AuSnSb2 (Cmmm) (at 0.5 GPa) was studied in PET-OMat-S (machine-learned potential) (remark: without LO-TO splitting), where its maximum zone-center phonon frequency (no LO-TO splitting) equals 133 cm⁻¹.

Within DFT-HSE06, Cs2TlVSe4 (I-42m, tetragonal) (-0.75% [110] uniaxial strain) (remark: without LO-TO splitting) is found to have a maximum zone-center phonon frequency (no LO-TO splitting) of 387 cm⁻¹.

Within DFT-r2SCAN, Sc2MgO4 (R3m, rhombohedral) (remark: without LO-TO splitting) is found to have a maximum zone-center phonon frequency (no LO-TO splitting) of 664 cm⁻¹.

CoMoCu (P4/nmm, tetragonal) was studied in PET-OMat-S (machine-learned potential) (remark: without LO-TO splitting), where its maximum zone-center phonon frequency (no LO-TO splitting) equals 225 cm⁻¹.

zincblende InSb (+1.2% [110] uniaxial strain) was studied in DFT (LDA) (remark: without LO-TO splitting), where its maximum zone-center phonon frequency (no LO-TO splitting) equals 178 cm⁻¹. In the lab, unstrained InSb (zinc blende, F-43m) shows a highest zone-centre phonon of 180 cm⁻¹ (Raman spectroscopy).

Pb2SiGe2 (Cm) was studied in DFT-PBEsol (remark: without LO-TO splitting), where its maximum zone-center phonon frequency (no LO-TO splitting) equals 350 cm⁻¹.

TiPt2Se6 (P-3m1, trigonal) (at 8 GPa) was studied in rVV10 (remark: without LO-TO splitting), where its maximum zone-center phonon frequency (no LO-TO splitting) equals 295 cm⁻¹.

ilmenite-type ZnSiO3 (R-3, rhombohedral) (at 2.5 GPa) was studied in DFT-PBEsol (remark: without LO-TO splitting), where its maximum zone-center phonon frequency (no LO-TO splitting) equals 777 cm⁻¹.